DFT results

tetragonal LuPt3B (P4mm) | r²SCAN | atomic volume: 15.5 Å³/atom
rhombohedral ordered Hg0.4Cd0.6S0.8Se0.2 (R3m), +2% biaxial strain parallel to (0001) | r²SCAN | atomic volume: 26.9 Å³/atom
rhombohedral ordered In0.25Al0.75P0.5As0.5 (R3m), at 6 GPa | PET-OMat-S+D3(BJ) (machine-learned potential) | atomic volume: 21.2 Å³/atom
orthorhombic Sr2CuO3 (Immm), -1.2% biaxial strain parallel to (001) | r²SCAN | atomic volume: 14.2 Å³/atom; vs observed: unstrained Sr2CuO3 (Immm): volume = 14.54 Å³/atom (diffraction)
Ti2HfC (P63/mmc) | PET-OMAD-S (machine-learned potential) | atomic volume: 15.0 Å³/atom
BaS3 (P-421m) | r²SCAN | atomic volume: 25.1 Å³/atom; vs observed: BaS3 (P21212): volume = 24.16 Å³/atom (diffraction)
monoclinic NbP2 (C2/m), +1.2% [010] uniaxial strain | MS0 | atomic volume: 16.1 Å³/atom
hexagonal RuSn (P6_3/mmc) | BEEF-vdW | atomic volume: 20.3 Å³/atom
tetragonal LaZrSi (P4/nmm) | LAK | atomic volume: 26.2 Å³/atom
rhombohedral AlB3As4 (R3m) | GFN1-xTB (tight binding) | atomic volume: 15.0 Å³/atom
trigonal ordered HgS0.5Se0.5 (P3m1) | GGA-PBEsol | atomic volume: 27.1 Å³/atom
tetragonal Sr3Sc2Ag2O5Se2 (I4/mmm) | SevenNet-l3i5 (machine-learned potential) | atomic volume: 17.5 Å³/atom
tetragonal KAuS2 (P4/mbm) | optB88-vdW | atomic volume: 24.5 Å³/atom
monoclinic Ba3Sr3SSe3Te2 (Cm) | PET-OMAD-S+D3(BJ) (machine-learned potential) | atomic volume: 32.5 Å³/atom
Mo2RuAl (Immm) | GGA-PBEsol | atomic volume: 14.3 Å³/atom
Cd4BeS5 (I-4m2) | r2SCAN+SOC | atomic volume: 22.8 Å³/atom
orthorhombic Mg6Cu2AuBi3 (Immm) | HSE06 | atomic volume: 22.3 Å³/atom
wolframite-type InVO4 (P2/c), -3% biaxial strain parallel to (001) | r2SCAN+rVV10 | atomic volume: 10.5 Å³/atom; vs observed: unstrained InVO4 (Cmcm): volume = 13.53 Å³/atom (diffraction)
rhombohedral ordered In0.5Al0.5P0.5Sb0.5 (R3m), +2.4% [1-100] uniaxial strain | r²SCAN | atomic volume: 27.8 Å³/atom
orthorhombic Ga4NAs3 (Pmm2) | LDA | atomic volume: 19.1 Å³/atom
triclinic AlInGa4P4Sb2 (P1) | PET-OMAD-S (machine-learned potential) | atomic volume: 23.5 Å³/atom
triclinic ordered In2Si0.5Ge1.5O7 (P1) | r²SCAN (remark: doubtful: the cell isn't fully relaxed) | atomic volume: 12.6 Å³/atom
L11 PtCu (R-3m), at 6 GPa | rev-vdW-DF2 | atomic volume: 13.6 Å³/atom
rhombohedral CS2 (R-3c) | HSE06+D3(BJ) | atomic volume: 26.0 Å³/atom
La2Pt2SbP (P3m1) | GGA-PBEsol | atomic volume: 22.7 Å³/atom
tetragonal Cu2CaGeTe4 (I-42m), -2.4% biaxial strain parallel to (100) | HSE06 | atomic volume: 30.1 Å³/atom
tetragonal PtCdAgZn (P4mm) | AM05 | atomic volume: 16.3 Å³/atom
BaIn2Te4 (P4/nbm) | r²SCAN | atomic volume: 38.7 Å³/atom
Ni2SiO4 spinel, -1.5% biaxial strain parallel to (111) | HSE06 | atomic volume: 9.1 Å³/atom; vs observed: unstrained Ni2SiO4 (Fd-3m): volume = 9.30 Å³/atom (293 K, diffraction)
rhombohedral ordered Cd0.25Zn0.75Se (R3m) | PET-MAD-S 1.6 (machine-learned potential) | atomic volume: 24.2 Å³/atom
orthorhombic La3SnO (Imm2) | GGA-PBEsol | atomic volume: 26.9 Å³/atom
scheelite-type KTcO4 (I4_1/a) | PET-OMAD-S (machine-learned potential) | atomic volume: 16.8 Å³/atom; vs observed: volume = 16.99 Å³/atom (diffraction)